## Na2TaNbO6 [R3]
SevenNet-0 (machine-learned potential) results
bulk modulus: 111 GPa

## face-centered cubic platinum
GGA-PBE results
bulk modulus: 247 GPa
experiment: bulk modulus = 275.3 GPa

## As2Ga4InP3 [Cm]
PET-OMAD-S (machine-learned potential) results
bulk modulus: 69 GPa

## B2 MgY [Pm-3m]
r²SCAN results
bulk modulus: 44 GPa
experiment: bulk modulus = 42 GPa (Voigt average from measured stiffnesses)

## AlGaO3 [R32], on the lattice of InAlO3
GGA-PBE results
bulk modulus: 105 GPa

## AgF5Li4 [C2/m]
PET-MAD-S 1.6+D3(BJ) (machine-learned potential) results
bulk modulus: 63 GPa

## ZrHg3 [Pm-3m]
GGA-PBEsol results
bulk modulus: 103 GPa

## SSeTe2Zn4 [R3m]
MACE-MPA-0 (machine-learned potential) results
bulk modulus: 47 GPa

## Pb3SSe2 [P-3m1]
GGA-PBE results
bulk modulus: 49 GPa

## CoCu9Pt2 [P4/mmm]
MACE-MPA-0 (machine-learned potential) results
bulk modulus: 150 GPa

## Hf2NbSi4Ti [Pmmm]
MACE-MPA-0 (machine-learned potential) results
bulk modulus: 136 GPa

## Hf3WSi8 [Amm2]
PET-OMat-S (machine-learned potential) results
bulk modulus: 132 GPa

## AlB2-type magnesium diboride [P6/mmm]
MACE-MPA-0 (machine-learned potential) results
bulk modulus: 160 GPa
experiment: bulk modulus = 142.5 GPa (ceramic, resonant ultrasound spectroscopy)

## C2SiTi [P63mc]
PET-OMAD-S (machine-learned potential) results
bulk modulus: 180 GPa

## cubic PbTiO3 [Pm-3m]
GGA-PBEsol results
bulk modulus: 190 GPa
experiment: PbTiO3 (tetragonal perovskite, P4mm): bulk modulus = 88 GPa (single crystal, Brillouin light scattering)

## CdMgO3Zn [Cm]
SevenNet-l3i5 (machine-learned potential) results
bulk modulus: 110 GPa